First-principles data

- yttrium zirconium oxide (Y6ZrO12) (space group R-3, no. 148): r2SCAN meta-GGA C15 3.7 GPa
- NiNb2O6 (space group P-1): r2SCAN+U volume per atom 12.4 Å³/atom [lab value: NiNb2O6 (Pbcn): volume = 11.09 Å³/atom (diffraction)]